Compound & Symmetry & System & Method & Remark & Result & lab value \\
\hline
Au$_2$Cu$_2$In$_3$Sn & Pmm2, orthorhombic & +1% (001) biaxial strain & optB88-vdW & - & density of electronic states g(E) within roughly 0.2 eV on either side of the Fermi level 0.341 states/eV per atom & - \\
B$_2$NP & Pmm2, orthorhombic & - & DFT-PBE & doubtful & hole eff. mass (directional harmonic avg.) 0.470 m₀ & - \\
Cu$_2$MgTe$_3$ & P3m1, trigonal & - & PET-OMAD-S (machine-learned potential) & - & volume 27 Å^3/atom & - \\
Cd$_2$Cl$_7$K$_3$ & I4/mmm, tetragonal & using the K$_3$Mn$_2$Cl$_7$ cell parameters & DFT-PBE & - & mean distance to the closest neighbouring atom 2.710 Å; avg. NN distance at the Cd site (6 neighbors) 2.566 Å & - \\
HfO$_4$Zr & P4/mmm, tetragonal & - & DFT (r2SCAN) & - & crystallographic density D$_x$ 8.541 g/cm3; mean distance to the closest neighbouring atom 2.187 Å; length of lattice vector a 3.580 Å; lattice constant c 5.063 Å; avg. NN distance at the Zr site (8 neighbors) 2.200 Å & - \\
AlNi & Pmmn, orthorhombic & - & DFT-PBE & - & volume 13 Å^3/atom & AlNi (Pm-3m): volume 11.96 Å³/atom (diffraction) \\
Ge$_3$Hf$_3$N$_{16}$Si$_6$ & P1, triclinic & - & PET-OMat-S+D3(BJ) (machine-learned potential) & - & formation energy -1.0 eV/atom & - \\
alpha-BeCl$_2$ & - & +1.2% (001) biaxial strain & r²SCAN+D3(BJ) & - & m$_e$* 0.64 m₀ & - \\
SnSi4C5 & P3m1 & -0.8% biaxial strain in the (0001) plane & GW (G0W0 from PBE) & - & computed minimum direct band gap 3.005 eV & - \\
SiTi & Cmmm, orthorhombic & - & PBEsol+SOC & - & computed energy gap 0.0 eV & SiTi (Pnma): band gap 0 eV (metallic, no gap) \\
Ge$_4$Ni$_2$PdRu & Pm, monoclinic & - & SevenNet-0 (machine-learned potential) & - & formation energy -0.4 eV/atom & - \\
CdPSr & P$\bar{6}$m2, hexagonal & using the SrInP cell parameters & DFT-PBE & - & mean distance to the closest neighbouring atom 2.960 Å; avg. NN distance at the Cd site (3 neighbors) 2.706 Å & - \\
Tl3TaSe4 & I-43m & - & hybrid DFT (HSE06) & - & computed minimum direct band gap 2.962 eV & - \\
La3YO6 & P3m1 & - & DFT-PBE & - & volume 16 Å^3/atom & - \\
Bi$_2$GaInS$_6$ & P$\bar{6}$m2, hexagonal & - & DFT-PBEsol & - & formation energy -0.4 eV/atom & - \\
As$_2$Fe$_2$LiZn & P4mm, tetragonal & ε_[001] = -1%, uniaxial & SCAN & - & density of electronic states g(E) within roughly 0.2 eV on either side of the Fermi level 0.440 states/eV per atom & - \\
FeLiMnO$_4$ & Imma, orthorhombic & - & WC & - & magnetic moment 0.8 μ_B/atom & - \\
MgVB3O7 & Cmme & - & PBE+U & - & length of lattice vector a 7.867 Å; cell length b 11.86 Å; lattice constant c 4.550 Å & - \\
BiSbSeTe$_2$ & Cm, monoclinic & +4.5% (001) biaxial strain & r²SCAN+D3(BJ) & - & volume 34 Å^3/atom & - \\
SiTa$_2$Te$_2$ & - & 2D form & DFT-PBEsol & - & work function φ 4.5 eV & - \\
CdHg$_2$S$_3$ & C2, monoclinic & - & PET-OMAD-S+D3(BJ) (machine-learned potential) & - & volume 21 Å^3/atom & - \\
GeSiZr & F222, orthorhombic & - & DFT (LDA) & - & density of electronic states g(E) within roughly 0.2 eV on either side of the Fermi level 0.350 states/eV per atom & - \\
Ta3W2C5 & I4/mmm & - & PET-OMAD-S (machine-learned potential) & - & volume 11 Å^3/atom & - \\
CrMoN2 & Cm & - & DFT-PBEsol & doubtful: the cells may differ in a second way, such as a distortion that only some of them made, so their differences needn't come from the stated change & density of electronic states g(E) within roughly 0.4 eV on either side of the Fermi level 0.537 states/eV per atom & - \\
La$_2$O$_6$ScY & P2$_1$/c, monoclinic & - & DFT (r2SCAN) & - & Voigt–Reuss–Hill shear modulus 72.89 GPa; polycrystalline Young's modulus (Hill) 189.2 GPa & - \\
orthorhombic N$_2$SiZn & - & - & DFT (r2SCAN) & - & longest Zn–X distance (X = first-shell neighbor) 2.054 Å & - \\
As$_2$Ga$_4$InP$_3$ & R3m, rhombohedral & - & MACE-MPA-0+D3(BJ) (machine-learned potential) & - & Voigt–Reuss–Hill shear modulus 35.58 GPa; polycrystalline Young's modulus (Hill) 92.41 GPa; elastic stiffness coefficient c$_{11}$ 132.2 GPa; elastic stiffness coefficient c$_{12}$ 51.34 GPa; elastic stiffness coefficient c$_{13}$ 43.85 GPa; elastic stiffness coefficient c$_{33}$ 145.2 GPa & - \\
Cd$_4$Hg$_2$SSe$_5$ & P3m1, trigonal & - & Stillinger-Weber (force field) & - & lowest optical phonon frequency at Γ (imaginary shown as negative) 28.92 1/cm & - \\
NbW2Ta & P2/m & -1.6% biaxial strain in the (001) plane & DFT (r2SCAN) & - & density of electronic states g(E) within roughly 0.2 eV on either side of the Fermi level 0.680 states/eV per atom; average Fermi velocity 5.861 10⁵ m/s; mean in-plane stress σ$_∥$ (positive = tensile) -4.417 GPa & - \\
S$_2$Zr & - & 2D form, biaxially strained in plane by -2% & DFT-PBE & - & valence band maximum below the vacuum level 6.3 eV & - \\
marcasite-type As$_2$Ru & - & ε_[010] = +1.5%, uniaxial & DFT (r2SCAN) & - & lowest optical phonon frequency at Γ (imaginary shown as negative) 134.1 1/cm & - \\
C$_3$Nb$_2$Ta & Immm, orthorhombic & - & LAK & - & density of electronic states g(E) within roughly 0.2 eV on either side of the Fermi level 0.314 states/eV per atom & - \\